Computed values

Task: estimate the SevenNet-0 (machine-learned potential) result for BaZn₂GeSi in I4mm, tetragonal.
Answer: bulk modulus B 52 GPa

Task: estimate the optB88-vdW result for ordered HfSb₀.₇₅As₀.₂₅Bi in I4mm, tetragonal.
Answer: computed bandgap energy 0.00 eV

Task: estimate the mBEEF result for MgCd₂Zn₃S₆ in P3m1, trigonal.
Answer: computed minimum direct band gap 2.263 eV

Task: estimate the rVV10 result for SnPtS2Se2 in C2/m (+1.6% uniaxial strain along [001]) (remark: without LO-TO splitting).
Answer: highest Γ-point phonon frequency 293 cm-1

Task: estimate the r2SCAN meta-GGA result for K₂AgAs in Cmcm, orthorhombic.
Answer: computed bandgap energy 1.49 eV

Task: estimate the PBEsol+D4 result for bromine chloride in Cmcm, orthorhombic (biaxially strained by -0.5% in the (100) plane) (remark: doubtful: it relaxed to a cell whose proportions differ from the given one's by over 8%; without LO-TO splitting).
Answer: highest Γ-point phonon frequency 284 cm-1

Task: estimate the DFT (PBEsol) result for ordered In₀.₈Ga₀.₂Sb in R3m, rhombohedral (remark: without LO-TO splitting).
Answer: highest Γ-point phonon frequency 202 cm-1

Q: What does rev-vdW-DF2 give for LiMgPtAs in F4̄3m, cubic?
A: The V/N is 15.5 Å³/atom.

Task: estimate the MACE-MPA-0 (machine-learned potential) result for chalcopyrite In₀.₅Ga₀.₅P.
Answer: E_f -0.32 eV per atom

Q: What does PET-OMat-S (machine-learned potential) give for V2CoC in R3m?
A: The V/N is 10.9 Å³/atom.

Task: estimate the r2SCAN meta-GGA result for La₃CoSb in Pm3̄m, cubic.
Answer: N(E) within ~0.2 eV of E_F 0.849 states/eV per atom

Task: estimate the DFT (PBEsol) result for MgPbF₆ in R3̄, rhombohedral (remark: without LO-TO splitting).
Answer: highest Γ-point phonon frequency 501 cm-1

Task: estimate the r2SCAN meta-GGA result for MoCo2 in Immm (+3% biaxial strain in the (001) plane).
Answer: wavenumber of the lowest-lying optical phonon at the Brillouin zone centre (negative if imaginary) 138.9 cm-1

Task: estimate the PET-OMat-S (machine-learned potential) result for ordered Hf₀.₅Zr₀.₅Ta₂ in F4̄3m, cubic.
Answer: E_f 0.07 eV per atom

Task: estimate the r2SCAN meta-GGA result for TiMo₃Si₂C₆ in P3m1, trigonal.
Answer: computed bandgap energy 0.00 eV

Task: estimate the HSE06 hybrid DFT result for TaMo₇ in I4/mmm, tetragonal (remark: doubtful: it includes the strain energy of another functional's geometry).
Answer: E_f -0.06 eV per atom

Q: What does r2SCAN meta-GGA give for ordered Zn₀.₆₂₅Hg₀.₃₇₅S in P3m1, trigonal?
A: The electron effective mass is 0.14 m_0.

Q: What does DFT (PBEsol) give for ordered Hg₀.₂₅Zn₀.₇₅Se₀.₅Te₀.₅ in P3m1, trigonal (under uniaxial strain of -1.5% in the [112̄0] direction)?
A: The strain energy is 0.941 meV per atom and the uniaxial stress (tension positive) is -0.804 GPa.

Task: estimate the DFT (PBEsol) result for Ag2HgGeTe4 in I-42m (remark: doubtful: two programs disagree under PBEsol).
Answer: c-axis component of the lattice thermal conductivity tensor at room temperature 1.152 W m⁻¹ K⁻¹

Task: estimate the r2SCAN meta-GGA result for Ba₂CuO₃ in Immm, orthorhombic.
Answer: computed bandgap energy 0.00 eV

Task: estimate the PET-OMat-S (machine-learned potential) result for TaPt2 in I4/mmm.
Answer: V/N 16.4 Å³/atom
In experiments on TaPt2 (Cmcm), the volume is 15.90 Å³/atom (diffraction).

Task: estimate the GW (G0W0 from PBEsol) result for germania in Pnma, orthorhombic.
Answer: computed bandgap energy 5.24 eV
In experiments on GeO2 (rutile, P42/mnm), the band gap is 4.68 eV (10 K, optical absorption).

Task: estimate the HSE06 hybrid DFT result for CaLaBiTe in R3m, rhombohedral.
Answer: computed bandgap energy 0.71 eV

Task: estimate the DFT (PBEsol) result for ScRuNiAl in F4̄3m, cubic.
Answer: wavenumber of the lowest-lying optical phonon at the Brillouin zone centre (negative if imaginary) 193.8 cm-1

Q: What does SevenNet-0 (machine-learned potential) give for ordered Mg₀.₅Cd₀.₂₅Zn₀.₂₅Se in P4̄2m, tetragonal?
A: The E_f is -0.96 eV per atom.

Task: estimate the r2SCAN+D3(BJ) result for yttrium pyrogermanate in C2/m, monoclinic.
Answer: E_f -2.87 eV per atom

Q: What does LAK give for Nb₂CuSn in P4/mmm, tetragonal?
A: The N(E) within ~0.2 eV of E_F is 0.428 states/eV per atom.

Q: What does r2SCAN meta-GGA give for ordered Mg₀.₅Cd₀.₅Te in P4̄m2, tetragonal (biaxially strained by +1.2% in the (001) plane)?
A: The ε_⊥ (normal to the (001) plane) is -1.651 %.

Task: estimate the RS-DDH result for 1T-tin(IV) sulfide (strained +2.25% in shear between [11̄00] and [0001]).
Answer: computed minimum direct band gap 2.761 eV
Measurements on unstrained SnS2 (CdI2 type, P-3m1) find a smallest direct gap of 2.88 eV (single crystal, forbidden direct transitions, optical absorption).

Q: What does DFT-LDA give for NbFeNiIn in Imm2, orthorhombic?
A: The magnetic moment per atom is 0.37 Bohr magnetons per atom.

Q: What does r2SCAN meta-GGA give for BeCuF₄ in P2₁/c, monoclinic?
A: The V/N is 9.3 Å³/atom.

Task: estimate the SOGGA result for Rb2SnCl6 in P-3m1.
Answer: computed bandgap energy 2.56 eV
In experiments on Rb2SnCl6 (Fm-3m), the optical gap is 4.42 eV (powder, diffuse reflectance).